We ran r²SCAN+rVV10 on Tl5Nb2S4Br9 (Immm) and found that its formation energy from the elements is -0.98 eV/atom.

We ran r²SCAN+rVV10, against HSE06's band edges on an Al_Si center in Ba₃SiS₅ (#62) and found that its acceptor energy level E_A measured from the top of the valence band is 0.79 eV and its deepest defect energy level (above the VBM or below the CBM, whichever is closer) is 0.79 eV.

We ran the study of adsorption in HSE06+D4 (starting from r²SCAN's structures) on the (102) surface of AgMg₂GaS₄ (#121) and found that its CO adsorption energy (HSE06+D4) is -0.59 eV.

When HfSeS (#156) is calculated with hybrid DFT (HSE06), the calculated band gap is 1.47 eV.

When Zr5N2 (C2/c) is calculated with DFT-PBEsol, the elastic shear modulus is 75 GPa and the Young's modulus E is 194 GPa.

When a neutral V vacancy in GdVO4 (I41/amd) (V-rich) is calculated with r²SCAN+U, the E_f is 12.62 eV.

When Mn₂Ga₂Si (#164) is calculated with DFT (r2SCAN), the formation energy from the elements is -0.14 eV/atom.

When AgBi₃S₅ (#12) is calculated with HSE06 with spin-orbit coupling, the E_g,dir − E_g (HSE06+SOC) is 0.03 eV and the SOC-induced band gap narrowing (HSE06) is 0.48 eV.

When ReAl₆ (#63) is calculated with DFT (r2SCAN), the current spin polarization P (majority minus minority) is 0.00 %, the min. plasma freq. over all directions is 2.44 eV, the ħω_p (largest principal component) is 3.58 eV, the product of bulk resistivity and electron mean free path is 28.9 10⁻¹⁶ Ω m², the ρλ figure of merit along the optimum axis is 22.0 10⁻¹⁶ Ω m² and the ρλ along the worst axis is 49.0 10⁻¹⁶ Ω m².

When the (101̄) surface of MgHg₂Cd₂Se₅ (#5) is calculated with r²SCAN+rVV10, the γ_surf is 0.37 J/m2.

We ran r²SCAN+U on Zn₂CoTeO₆ (#146) and found that its largest atomic magnetic moment is 2.58 μ_B, its μ_0M is 0.00 T and its energy advantage of parallel spin alignment over the best alternative arrangement is -1 meV per magnetic atom.

We ran hybrid DFT (HSE06) on double perovskite Sr₂CrTaO₆ and found that its net magnetization is 0.00 μ_B/atom.

We ran a Pourbaix diagram (r²SCAN, with tabulated energies of ions and oxides) on Cd2ZnS3 (Imm2) (pH: 7) and found that its thermodynamic driving force for aqueous decomposition at pH 7 and a potential of 1.23 V is 3.83 eV/atom, its atomic fraction lost to dissolution or gas evolution at pH 7 and 1.23 V (excluding O and H) is 100 % and its PBR based on oxygen-containing solid products (pH 7, 1.23 V) is 0.0.

We ran r²SCAN+rVV10 on an Alᵢ center in BiIn₃Te₂ (#139) and found that its binding energy E_b of one inserted Al atom is -0.96 eV, its voltage on addition of one Al atom is -0.32 V, its volume occupied by a single inserted Al atom is 31.1 Å^3 and its change in total magnetization of the cell upon insertion of one Al atom is 0.00 μ_B.

We ran DD-RSH-CAM with spin-orbit coupling on yttrium disulfide (#12) and found that its calculated excess of the smallest direct bandgap over the fundamental bandgap at the DD-RSH-CAM level is 0.25 eV.

We ran r²SCAN+rVV10 on Ag₃Ga (#187) and found that its incompressibility is 106 GPa.